Simulation summary

Calculations on Ru5Ge (Cmmm) with optPBE-vdW (remark: doubtful: it includes the strain energy of another functional's geometry) yield a formation energy of 0.13 eV per atom.
Calculations on Sr2Nb2O7 (C2/m) with SevenNet-0 (machine-learned potential) yield a formation energy of -2.87 eV per atom.
Calculations on Zr3Ir2Cu (P4/mmm) with HSE06 (remark: doubtful: it includes the strain energy of another functional's geometry) yield a formation energy of -0.70 eV per atom.
With PBEsol, we obtain for InTlCl6 (R-3) a formation energy of -0.90 eV per atom.
Calculations on Sn3SSe2Te3 (P3m1) with LAK (remark: doubtful: it includes the strain energy of another functional's geometry) yield a formation energy of -0.13 eV per atom.
Calculations on chalcopyrite LiGaSe2 with MACE-MPA-0 (machine-learned potential) yield a formation energy of -0.93 eV per atom.
Calculations on C8H5ClAs4 (P-1) with rVV10 yield a formation energy of 0.27 eV per atom.
With MACE-MPA-0 (machine-learned potential), we obtain for Ti2W3Ni (C2) (remark: doubtful) a formation energy of 0.08 eV per atom.
Calculations on Mg4RuAu3 (P4/mmm) with r2SCAN yield a formation energy of -0.42 eV per atom.
With r2SCAN-L, we obtain for Ti2NiLi5 (I4/mmm) (remark: doubtful: it includes the strain energy of another functional's geometry) a formation energy of 0.25 eV per atom.
With SOGGA11, we obtain for Zr2AuGa3 (R-3m) a formation energy of -0.54 eV per atom.
With mBEEF, we obtain for V4Cd5O12 (C2/c) (remark: doubtful: it includes the strain energy of another functional's geometry) a formation energy of -1.95 eV per atom.
With r2SCAN+rVV10, we obtain for Ni2InSn3 (P42/mcm) a formation energy of -0.20 eV per atom.
With PET-OMat-S (machine-learned potential), we obtain for C4H6As10 (P21/c) (remark: doubtful: it includes the strain energy of another functional's geometry) a formation energy of 0.52 eV per atom.
Calculations on CrN (P63mc) with MACE-MPA-0 (machine-learned potential) yield a formation energy of -0.50 eV per atom. As measured, CrN (Fm-3m) has a formation enthalpy of -117 kJ/mol, or -0.608 eV/atom (298 K, Kubaschewski thermochemical tables).
With MACE-MPA-0 (machine-learned potential), we obtain for Ti3MnPd4 (P4/mmm) a formation energy of -0.54 eV per atom.
Calculations on Hf2TaB6 (P6/mmm) with RPA@r2SCAN yield a formation energy of -0.91 eV per atom.
Calculations on TaS2 (P21/c) with r2SCAN yield a formation energy of -1.09 eV per atom. Measurements on TaS2 (hexagonal) find a formation enthalpy of -354 kJ/mol, or -1.223 eV/atom (298 K).
Calculations on CdMg2ZnTe4 (Pmm2) with PBEsol yield a formation energy of -0.59 eV per atom.
Calculations on Ti2Co3Al (Cmmm) with SOGGA (remark: doubtful: it includes the strain energy of another functional's geometry) yield a formation energy of -0.50 eV per atom.
Calculations on YNiIn (C2/m) with PET-OMat-S (machine-learned potential) yield a formation energy of -0.49 eV per atom.
Calculations on Ti5Pt3 (P4/mmm) with MS-B86bl (remark: doubtful: it includes the strain energy of another functional's geometry) yield a formation energy of -0.78 eV per atom.
Calculations on Sr3NiSb2O9 (P-3m1) with PBEsol yield a formation energy of -2.08 eV per atom.
With MS0, we obtain for ZrPt2S2Se4 (P-3m1) (remark: doubtful: it includes the strain energy of another functional's geometry) a formation energy of -0.83 eV per atom.
Calculations on RuCoPt2Al6 (P3m1) with HSE06 yield a formation energy of -0.76 eV per atom.
With BEEF-vdW, we obtain for AuLi4 (I4/m) a formation energy of -0.33 eV per atom.
Calculations on Zr3N4 (Fd-3m) with r2SCAN yield a formation energy of -1.82 eV per atom.
Calculations on ZrHf4Co (P4/mmm) with r2SCAN+rVV10 yield a formation energy of -0.05 eV per atom.
Calculations on RaIrNiSe6 (P-6m2) with r2SCAN (remark: doubtful: the cell's symmetry or starting geometry may have kept it from a lower structure) yield a formation energy of -0.52 eV per atom.
With HSE06, we obtain for Cu4In2SnSb (Pm) a formation energy of 0.01 eV per atom.
Calculations on AuAg3 (Pmm2) with SCAN+rVV10 yield a formation energy of -0.05 eV per atom.
With PBEsol, we obtain for ScPtAgAl (F-43m) a formation energy of -0.77 eV per atom.